Computed values

According to optB88-vdW, epsilon-Fe ((0001)-plane biaxial strain: +1%) has a calculated band gap of 0.00 eV. When unstrained Fe (Im-3m) is measured, the band gap is 0 eV (a metal, no gap).
According to DFT-PBEsol, ordered Al0.25In0.75P (space group P-43m) has a wavenumber of the lowest-lying optical phonon at the Brillouin zone centre (negative if imaginary) of 64.08 cm^-1.
According to r²SCAN+D3(BJ), ZnCdGaAl3O8 (space group R3m) has a volume of 10.1 Å³ per atom.
At the DFT-PBEsol level, ordered Hf0.75Zr0.25O2 (space group Pmm2) ((100)-plane biaxial strain: -1.6%) shows a maximum distance from O to its first-shell neighbors of 2.090 Å and a strain component in the direction normal to (100) of 1.293 %.